Calculated properties

With GFN1-xTB (tight binding), we obtain for C$_5$Si (P$\bar{3}$m1) a volume of 7.3 A^3/atom.
With optB88-vdW, we obtain for La$_2$Cl$_3$I$_3$ (Amm2) a volume of 32.6 A^3/atom.
Calculations on Ta$_2$NbN$_3$ (P$\bar{6}$) (-2.25% biaxial strain in the (10-10) plane) with PBE yield a volume of 11.2 A^3/atom.
Calculations on WSb2 (Pnnm) with TPSS (remark: doubtful: it includes the strain energy of another functional's geometry) yield a ΔE$_f$ of 0.40 eV atom⁻¹.
Calculations on In$_3$Ag$_5$O$_4$ (C2/m) with PET-OMAD-S (machine-learned potential) yield a volume of 19.1 A^3/atom.
Calculations on ZrW$_2$N$_3$ (P$\bar{3}$m1) with PBEsol yield a ρ of 13.14 g/cc, a ⟨d$_{NN}$⟩ of 2.159 angstrom, a lattice constant a of 3.085 angstrom, a c of 7.678 angstrom and a mean bond length between the W site and its 6 nearest neighbours of 2.176 angstrom.
Calculations on LiNbO3 (Amm2) with PBE yield a calculated direct band gap of 3.309 eV. Measurements on LiNbO3 (R3c) find a smallest direct gap of 3.8 eV (single crystal, optical absorption).
With HSE06, we obtain for SnMoSe$_2$Te$_2$ (P$\bar{6}$m2) a calculated electronic band gap of 0.00 eV.
Calculations on HfTaNbN$_3$ (P2$_1$/m) (-1.6% uniaxial strain along [100]) with PBEsol yield a volume of 10.7 A^3/atom.
Calculations on InAlN$_2$ (P3m1) with CHGNet 0.3.0+D3(BJ) (machine-learned potential) yield a wavenumber of the lowest-lying optical phonon at the Brillouin zone centre (negative if imaginary) of 118.1 cm⁻¹.
With PBE+D3(BJ), we obtain for Na$_2$MgF$_4$ (I4/mmm) a ΔE$_f$ of -3.09 eV atom⁻¹.
Calculations on GeSb$_2$Se$_4$ (I$\bar{4}$m2) with LDA (remark: doubtful: it includes the strain energy of another functional's geometry) yield a ΔE$_f$ of -0.14 eV atom⁻¹.
With PET-MAD-S 1.6 (machine-learned potential), we obtain for a 2D form of ZrSnSe$_4$ (+1.5% biaxial strain in its plane) a ΔE vs. the undeformed cell of 4.450 meV/atom and a mean in-plane 2D stress (positive = tensile) of 1.087 N/m.
Calculations on Rb$_2$Bi$_3$ (Fmmm) with PBE yield a DOS within ~0.2 eV of E$_F$ of 0.307 states/eV per atom.
Calculations on InBN$_2$ (R3m) with LDA yield a CBM effective mass of 0.20 m_0.
With TPSS, we obtain for WTi$_2$VS$_8$ (Cmm2) (+1.2% biaxial strain in the (001) plane) a DOS within ~0.4 eV of E$_F$ of 0.615 states/eV per atom.
Calculations on BaSc2ZrO6 (R32) with MACE-MPA-0 (machine-learned potential) yield a volume of 13.6 A^3/atom.
Calculations on WSTe (R3m) (-0.5% biaxial strain in the (0001) plane) with PET-OMat-S+D3(BJ) (machine-learned potential) yield a wavenumber of the lowest-lying optical phonon at the Brillouin zone centre (negative if imaginary) of 155.2 cm⁻¹.
Calculations on dhcp palladium with MEAM (force field) yield a volume of 14.7 A^3/atom. When Pd (Fm-3m) is measured, the volume is 14.75 Å³/atom (diffraction).
With r2SCAN, we obtain for Ge$_3$SiO$_8$ (Cmmm) a volume of 8.9 A^3/atom.
Calculations on rock-salt beryllium sulphide with r2SCAN yield a volume of 12.4 A^3/atom.
With PBE, we obtain for ZnSiPAs (R3m) a ΔE$_f$ of -0.09 eV atom⁻¹.
Calculations on ZrWNbC$_3$ (P3m1) with PBEsol yield a ρ of 9.967 g/cc, a ⟨d$_{NN}$⟩ of 2.219 angstrom, a lattice constant a of 3.167 angstrom, a c of 7.751 angstrom and a mean bond length between the Nb site and its 6 nearest neighbours of 2.232 angstrom.
Calculations on AlB2-type magnesium diboride with PBE yield a lattice constant a of 3.076 angstrom, a c of 3.514 angstrom, a ρ of 2.649 g/cc, a ⟨d$_{NN}$⟩ of 2.017 angstrom, a minimum first-shell distance around Mg of 2.498 angstrom and a largest Mg–ligand distance in the first coordination shell of 2.498 angstrom. Experimentally, it has a = 3.086, c = 3.521 Å (hexagonal) and a density of 2.57 g/cm³.
Calculations on Ruddlesden-Popper distrontium titanate (I4/mmm) (+2% uniaxial strain along [100]) with LDA yield a ΔE vs. the undeformed cell of 3.762 meV/atom and a uniaxial stress (+ tensile, − compressive) of 4.694 GPa.
With BLYP, we obtain for FeCu$_3$Co$_4$Mn$_4$Ni$_4$ (I4mm) (at 10 GPa) a DOS within ~0.4 eV of E$_F$ of 0.919 states/eV per atom, a spin polarization ratio near the Fermi energy of 5.53 % and a highest spin magnetic moment among all atomic sites of 2.761 μ_B.
Calculations on a 2D form of ZrTiSe$_4$ (+1.6% biaxial strain in its plane) with PBE+SOC yield a density of states at the Fermi energy of 0.078 states/eV per atom.
With PBEsol, we obtain for NbPS (Immm) (+1% uniaxial strain along [100]) a volume of 15.8 A^3/atom. In experiments on unstrained NbPS (Immm), the volume is 16.08 Å³/atom (diffraction).
With PBEsol, we obtain for YAl$_2$N$_3$ (Immm) (on the lattice of YSc2N3) a ⟨d$_{NN}$⟩ of 2.171 angstrom and a mean bond length between the Al site and its 6 nearest neighbours of 2.260 angstrom.
With SevenNet-0 (machine-learned potential), we obtain for Y$_2$CuS$_4$ (I4/mmm) (remark: without LO-TO splitting) an ω$_{max}$(Γ) of 443 cm⁻¹.
With LDA, we obtain for B2 nickel monoaluminide (Pm$\bar{3}$m) a volume of 11.2 A^3/atom. When it is measured, the volume is 11.96 Å³/atom (diffraction).
Calculations on ZrMoN$_2$ (R$\bar{3}$m) (+1.5% biaxial strain in the (0001) plane) with PBEsol yield a (0001) out-of-plane strain of -1.652 %.